{"formula": "tetragonal CoNiGe2 (cobalt nickel germanide)", "sg": "P4/mmm, no. 123", "case": "same cell size and shape as CoNiSi2", "xc": "PBEsol", "mean nearest-neighbour distance [Å]": 2.395, "Ge-site bond length averaged over the 14 nearest neighbours [Å]": 2.559}
{"formula": "cubic BAs", "case": "at p = 5 GPa", "xc": "PBEsol", "cell length a [Å]": 4.716, "density ρ [g cm⁻³]": 5.429, "mean nearest-neighbour distance [Å]": 2.042, "distance from arsenic to the closest atom in its first coordination shell [Å]": 2.042, "distance from arsenic to the furthest atom in its first coordination sphere [Å]": 2.042, "volumetric strain [%]": -3.270, "experimental value": "BAs (cubic, F-43m) at ambient pressure: a = 4.777 Å (298 K); BAs (zincblende, F-43m) at ambient pressure: density 5.22 g/cm³ (300 K)"}
{"formula": "LaAgPb2", "sg": "P4/nmm", "xc": "PET-OMAD-S (machine-learned potential)", "average volume per atom [Å3/atom]": 26.7}
{"formula": "fcc Ag", "case": "(001) biaxial strain, ε = +0.75%", "xc": "r2SCAN", "average Fermi velocity [10⁵ m/s]": 14.67, "free-carrier plasma energy averaged over all directions [eV]": 9.329, "bare in-plane plasma frequency ωp,ab [eV]": 9.330, "Drude plasma energy ħω_p along the c axis [eV]": 9.327, "ρ0λ averaged over transport directions [10⁻¹⁶ Ω m²]": 8.486, "product of resistivity and electron mean free path in the ab plane [10⁻¹⁶ Ω m²]": 8.475, "experimental value": "unstrained Ag (Fm-3m): plasma energy 8.81 eV, plasma energy 9.2 eV (Drude fit with constant interband permittivity), plasma energy 9 eV (approximate, Drude plasma energy)"}
{"formula": "cubic HfOS", "sg": "P213, no. 198", "xc": "PBEsol", "remark": "without LO-TO splitting", "highest optical phonon frequency at Γ [cm⁻¹]": 606}
{"formula": "tetragonal intermetallic AgPb", "sg": "P4/mmm, no. 123", "xc": "PBEsol", "aggregate shear-wave velocity VS [km s⁻¹]": 0.810, "Debye temperature ΘD from the average sound velocity [K]": 96.76}
{"formula": "L12 Ni3Ge", "sg": "Pm-3m", "case": "at 12 GPa", "xc": "r2SCAN", "lowest zone-centre optic mode frequency (negative when imaginary) [cm⁻¹]": 191.3}
{"formula": "zinc blende CdS", "xc": "LDA", "average volume per atom [Å3/atom]": 24.1, "experimental value": "volume 24.81 Å³/atom (diffraction)"}
{"formula": "w-BN", "case": "+1.6% biaxial strain parallel to (11-20), zero out-of-plane strain", "xc": "PBEsol", "electron effective mass m* [mₑ]": 0.42}
{"formula": "cubic intermetallic Ru2CuAl", "sg": "Fm-3m, no. 225", "xc": "PBEsol", "VRH Poisson's ratio": 0.308, "polycrystalline longitudinal sound velocity [km s⁻¹]": 6.211, "aggregate shear-wave velocity VS [km s⁻¹]": 3.273, "Debye temperature ΘD from the average sound velocity [K]": 465.1}
{"formula": "Ti2RuAl5", "sg": "P4/mmm", "xc": "MACE-MPA-0 (machine-learned potential)", "average volume per atom [Å3/atom]": 15.4}
{"formula": "zinc-blende AlP", "sg": "F-43m", "case": "+0.75% shear strain between [001] and [110]", "xc": "GW (G0W0@PBE)", "calculated smallest direct gap [eV]": 4.127, "experimental value": "unstrained AlP (cubic, F-43m): smallest direct gap 3.6 eV (4.2 K, at Γ point)"}
{"formula": "cubic KTaO3", "case": "(001) biaxial strain, ε = -1.2%", "xc": "WC", "remark": "doubtful", "directional harmonic mean hole mass ⟨1/mh*⟩⁻¹ [mₑ]": 1.441}
{"formula": "α-Mg", "case": "(0001) biaxial strain, ε = -1.5%", "xc": "PBEsol", "average volume per atom [Å3/atom]": 22.4, "experimental value": "unstrained Mg (P63/mmc): volume 23.24 Å³/atom (diffraction)"}
{"formula": "tetragonal In2AlP2As", "sg": "I-4m2, no. 119", "xc": "PBEsol", "elastic stiffness constant C13 [GPa]": 54.26, "elastic stiffness constant C33 [GPa]": 95.62, "elastic stiffness constant C44 [GPa]": 43.01, "VRH Poisson's ratio": 0.293, "calculated Vickers hardness (empirical relation) [GPa]": 5.026, "polycrystalline longitudinal sound velocity [km s⁻¹]": 5.044}
{"formula": "RuCu", "sg": "P-6m2", "xc": "r2SCAN", "remark": "doubtful", "phonon-limited basal-plane resistivity at room temperature [μΩ·cm]": 15.11, "average distance an electron travels between collisions at room temperature [nm]": 3.435}